{"compound": "LuCuO3", "space_group": "Pnma", "method": "r2SCAN+D3(BJ)-ATM", "electron band mass [m₀]": 1.21}
{"compound": "Al7P4As3", "space_group": "P1", "system": "neutral P vacancy (site 2 of 2), 28-atom cell", "method": "PBEsol", "remark": "doubtful: the moment doesn't fit the electron count, so bands are partly filled on this k-mesh", "total spin magnetic moment of the cell [μB]": 0.833, "maximum local spin moment [μB]": 0.048}
{"compound": "Pd2AuSn4", "space_group": "No. 12", "method": "r2SCAN", "DOS within ~0.2 eV of E_F [states/eV per atom]": 0.347}
{"compound": "Fe5Ir(010) slab", "space_group": "No. 65", "system": "t_film = 8.6 Å", "method": "PBEsol+DMFT", "largest long-lived d-shell local moment in the paramagnetic state [μB]": 2.804, "highest instantaneous on-site magnetic moment of the d electrons [μB]": 2.950}
{"compound": "YSc2InN4", "space_group": "No. 65", "system": "Cd substitutional on In, 1/6 substitution", "method": "DD-r2SCANH", "calculated largest E_g near the Fermi energy [eV]": 1.170, "calculated energy of the lowest unoccupied state relative to the highest occupied state [eV]": 0.000}
{"compound": "Ti4WGe3", "space_group": "No. 140", "method": "PBEsol", "elastic stiffness constant C33 [GPa]": 316.3, "elastic stiffness constant C44 [GPa]": 51.44, "polycrystalline Poisson's ratio ν (Hill average)": 0.284, "longitudinal sound velocity v_l (polycrystalline) [km s⁻¹]": 5.902, "v_t (polycrystal) [km s⁻¹]": 3.242, "Θ_D (elastic) [K]": 432.6}
{"compound": "CaZn2Sb2(10-11) slab", "space_group": "No. 164", "system": "t_film = 13.6 Å", "method": "r2SCAN", "surface energy per unit area [J/m²]": 0.35}
{"compound": "CrPd5Te", "space_group": "No. 123", "system": "neutral Pd on the Te site, 28-atom cell, chemical potentials of the pure elements", "method": "PBEsol", "remark": "not the ground state", "formation enthalpy [eV]": 1.39}
{"compound": "VNbO4", "space_group": "P2/c", "system": "(001) surface, 10.0 Å film", "method": "LDA", "remark": "doubtful: it includes the strain energy of another functional's geometry", "surface energy per unit area [J/m²]": 1.60}
{"compound": "Ca2ScIn3O8", "space_group": "No. 8", "method": "SevenNet-0 (machine-learned potential)", "mixing enthalpy with respect to Cmcm CaSc2O4 and Cmcm CaIn2O4 [meV/atom]": 6.508}
{"compound": "BaSr3Bi2S", "space_group": "No. 107", "method": "HSE06", "density ρ [g cm⁻³]": 5.166, "mean nearest-neighbour distance [angstrom]": 3.068, "a-axis length [angstrom]": 5.520, "unit-cell parameter c [angstrom]": 17.94, "average bond length from Sr to its 2 closest atoms [angstrom]": 2.915, "average bond length from Ba to its 2 closest atoms [angstrom]": 3.373}
{"compound": "Mg3S2Te", "space_group": "No. 8", "method": "PET-MAD-S 1.6 (machine-learned potential)", "volume [Å³/atom]": 26.0}
{"compound": "Mg4CdHgZn2Se8", "space_group": "Pm", "method": "r2SCAN", "volume [Å³/atom]": 26.0}
{"compound": "Ba2SbSnP", "space_group": "P21/m", "system": "(010) surface, 9.2 Å film", "method": "HSE06", "mean nearest-neighbour distance [angstrom]": 2.830, "slab thickness between the outermost nuclei [angstrom]": 7.447, "minimum interatomic distance [angstrom]": 2.458}
{"compound": "Sr2BiF2", "space_group": "No. 139", "method": "HSE06", "DOS within ~0.4 eV of E_F [states/eV per atom]": 0.140}
{"compound": "InAl5Sb6", "space_group": "Pm", "system": "neutral Sb vacancy (site 5 of 6), 24-atom cell, from the pure elements", "method": "MS0", "remark": "doubtful: it includes the strain energy of another functional's geometry", "formation enthalpy [eV]": 3.81}
{"compound": "YFeF6", "space_group": "No. 225", "method": "PBEsol", "maximum local spin moment [μB]": 4.074}
{"compound": "delafossite CuGaO2", "space_group": "No. 166", "system": "Be substitutional on Cu, x_Be = 14.3%", "method": "r2SCAN+rVV10", "calculated largest E_g near the Fermi energy [eV]": 1.010, "calculated energy of the lowest unoccupied state relative to the highest occupied state [eV]": 0.000, "experimental value": "undoped CuGaO2 (R-3m): band gap 2.55 eV (powder, optical absorption)"}
{"compound": "Au5Ga2Ge2", "space_group": "No. 12", "method": "PBEsol", "calculated energy band gap [eV]": 0.00}
{"compound": "Hf6PtIn2", "space_group": "P-62m", "system": "neutral In interstitial, 27-atom cell", "method": "r2SCAN", "DOS within ~0.4 eV of E_F [states/eV per atom]": 0.752}
{"compound": "La2Zn5Al3", "space_group": "P-4m2", "system": "neutral La vacancy, 40-atom cell, from the pure elements", "method": "r2SCAN+SOC", "formation enthalpy [eV]": 4.21}
{"compound": "CsGaSe2", "space_group": "C2/c", "system": "(001) surface, 11.3 Å film", "method": "PBEsol", "electron affinity [eV]": 2.85}
{"compound": "Hf4NbC2N3(010) slab", "space_group": "No. 8", "system": "t_film = 6.8 Å", "method": "HSE06", "work function φ [eV]": 2.50}
{"compound": "PdZrMoSe6", "space_group": "Cm", "system": "sheet, 1 layer", "method": "rVV10", "cleavage energy [J/m²]": 0.48}